tetragonal Pd5 Sc1 Si1 (space group P4/mmm) | r2SCAN+rVV10 | N(E) within ~0.4 eV of E_F 0.192 states/eV per atom
V3W (space group P4/mmm), Nb substituting for W, 1 in 8 | r2SCAN | N(E) within ~0.4 eV of E_F 1.335 states/eV per atom
TaNb2WC3 (space group R3m) | MS1 | N(E) within ~0.4 eV of E_F 0.409 states/eV per atom
SrRu4Sb12 (space group Im-3), Ge substituting for Sb, 1 in 24 | optB88-vdW | N(E) within ~0.4 eV of E_F 0.552 states/eV per atom
RuAgO3 (space group Pmmm), neutral O vacancy (4-fold site), 30-atom cell | r2SCAN | N(E) within ~0.4 eV of E_F 0.490 states/eV per atom
tetragonal Al1 Hf1 Pd14 (space group P4/mmm) | HSEsol | N(E) within ~0.4 eV of E_F 0.625 states/eV per atom
Mo5Cr4 (space group I4/mmm), W substituting for Mo (14-fold site), 20% W | PBEsol | N(E) within ~0.4 eV of E_F 0.773 states/eV per atom
tetragonal In1 Pd2 Si1 Sr1 (space group P4/nmm), neutral palladium-on-indium antisite (Pd_In), 30-atom host supercell | HISS | N(E) within ~0.4 eV of E_F 0.403 states/eV per atom
hexagonal scandium antimonide (space group P63/mmc), neutral scandium-on-antimony antisite (Sc_Sb) (site 2 of 2), 32-atom host supercell | HSE06 | N(E) within ~0.4 eV of E_F 0.332 states/eV per atom
Y8As4P3S (space group R-3m), neutral Y vacancy (next to 3 As, 2 P and 1 S), 32-atom cell | PBEsol | N(E) within ~0.4 eV of E_F 0.243 states/eV per atom
infinite-layer SrCuO2, gold on the copper site (Au_Cu), substitution level 1/8 | HSE06 | N(E) within ~0.4 eV of E_F 0.133 states/eV per atom
MoRu7Co2 (space group Cm), neutral Co vacancy (site 1 of 2), 30-atom cell | PBEsol | N(E) within ~0.4 eV of E_F 1.054 states/eV per atom
tetragonal La1 Pt3 Sb1 (space group I4mm), neutral interstitial antimony (Sb_i), 25-atom host supercell | HISS | N(E) within ~0.4 eV of E_F 0.334 states/eV per atom
CaIn2SnTe4 (space group P2/m), neutral Sn interstitial, 32-atom cell | LDA | N(E) within ~0.4 eV of E_F 0.385 states/eV per atom
tetragonal C1 Hf4 N3 (space group P4/mmm) | HSEsol | N(E) within ~0.4 eV of E_F 0.227 states/eV per atom
rhombohedral Ag1 In1 Pd2 Sc4 (space group R-3m) | vdW-DF2 | N(E) within ~0.4 eV of E_F 0.921 states/eV per atom
Fe2O3 (space group R-3c) | r2SCAN (remark: doubtful: the cells may be in different spin or electronic states, so their differences needn't come from the stated change) | N(E) within ~0.4 eV of E_F 0.284 states/eV per atom
CaMg5Y4 (space group P4/mmm), neutral Y-on-Mg antisite (site 1 of 3), 40-atom cell | r2SCAN+D3(BJ) | N(E) within ~0.4 eV of E_F 0.985 states/eV per atom
Ba2FeWO6 double perovskite (space group Fm-3m), nickel on the iron site (Ni_Fe), substitution level 1/4 | r2SCAN | N(E) within ~0.4 eV of E_F 0.201 states/eV per atom | near-E_F spin polarization -99.87 % | net magnetic moment of the simulation cell (spin only) 14 Bohr magnetons | maximum local spin moment 3.804 Bohr magnetons
tetragonal Al1 Co2 Ti1 (space group P4/mmm) | PBEsol | N(E) within ~0.4 eV of E_F 0.704 states/eV per atom | near-E_F spin polarization 14.86 % | maximum local spin moment 0.373 Bohr magnetons [experiment: Al1 Co2 Ti1 (Fm-3m): ordered moment 0.35 μB (for Co)]
trigonal As4 Au4 C8 Ta1 Zr15 (space group P3m1) | PBEsol | N(E) within ~0.4 eV of E_F 0.543 states/eV per atom
TiNb2WC2 (space group Pm), Si substituting for C (next to 5 Nb and 1 Ti), 1 in 8 | PBEsol | N(E) within ~0.4 eV of E_F 0.545 states/eV per atom
hexagonal Ir6 Mo1 Rh1 (space group P-6m2), neutral nitrogen interstitial defect (N_i), 24-atom host supercell | PBEsol | N(E) within ~0.4 eV of E_F 0.893 states/eV per atom
L12 PdCu3 (space group Pm-3m) | HSE06 | N(E) within ~0.4 eV of E_F 0.244 states/eV per atom